First-principles data

hexagonal ScZnIn [P6₃mc] / DFT-PBEsol / average volume per atom 19.5 Å^3/atom
monoclinic Sc₆GeTe₅ [C2/m] / DFT (r2SCAN) / average volume per atom 24.9 Å^3/atom
Ti8Ni2CuAg [I4/mmm] / DFT (r2SCAN) / average volume per atom 15.3 Å^3/atom
rhombohedral La₂Rh₃Hg [R-3m] / PET-MAD-S 1.6 (machine-learned potential) / average volume per atom 20.1 Å^3/atom
tetragonal Hf₂TiOs [P4/mmm] / DFT (r2SCAN) / average volume per atom 18.4 Å^3/atom
orthorhombic Zr₃Sn [Cmcm] / DFT-PBEsol / average volume per atom 21.5 Å^3/atom [lab value: Zr3Sn (Pm-3n): volume = 22.31 Å³/atom (diffraction)]
tetragonal SrAg₂Al₂ [P4/nmm] / DFT (r2SCAN) / average volume per atom 22.0 Å^3/atom
cubic Zr₁₂In₂BiSb [Fm-3] / DFT-PBEsol / average volume per atom 21.8 Å^3/atom